Computed values

- iodine monochloride (P2_1/c): DFT-HSE06 calculated Eg 2.70 eV
- lithium copper silver germanide Li4CuAgGe2 (I-42d), (102) face: r²SCAN+rVV10 WF 4.00 eV
- erbium palladium platinum boride Er2Pd2Pt4B (P4/mmm): DFT-r2SCAN rigidity modulus 30 GPa, modulus of elasticity 86 GPa
- β-silicon nitride (P6_3/m), Na_i: the study of a defect (r²SCAN, against HSE06's band edges) defect formation energy E_f (EF at midgap, most favorable chemical potentials) 0.76 eV, interstitial formation energy at mid-gap (elemental reference) 0.19 eV
- barium zinc tungstate (Fm-3m): DFT-r2SCAN ion-clamped dielectric constant (r²SCAN) 4.57
- manganese gallium carbide Mn3GaC (Pm-3m): r²SCAN+rVV10 crystallographic density Dx 6.59 g cm⁻³, energy relative to competing phases 6 meV atom⁻¹, crystal binding energy relative to isolated atoms 4.40 eV atom⁻¹, N(EF) 0.47 per eV per atom
- intermetallic Sc4MgPt5 (P4/mmm): DFT-r2SCAN total magnetic moment per atom 0.00 μB per atom
- hafnium tetrachloride (P2/c), start: r²SCAN: G0W0 from r²SCAN smallest vertical quasi-particle gap at the G₀W₀ level with an r²SCAN reference 7.00 eV, energy of the minimum direct gap above Eg in r²SCAN-based G₀W₀ 0.03 eV
- LiMgPO4 (Pnma): DFT-r2SCAN mean atomic volume 10.0 Å³/atom [experimental value: volume = 10.05 Å³/atom (diffraction)]
- FeSi-type OsSi (P213): r²SCAN+rVV10 crystallographic density Dx 13.55 g cm⁻³, energy relative to competing phases -3 meV atom⁻¹, crystal binding energy relative to isolated atoms 7.02 eV atom⁻¹ [experimental value: density = 13.71 g/cm³ (FeSi type)]
- Li2In2SiS6 (Cc): DFT-HSE06 calculated Eg 3.24 eV [experimental value: band gap = 3.61 eV]
- intermetallic OsAl6 (Cmcm): DFT-r2SCAN mean atomic volume 15.6 Å³/atom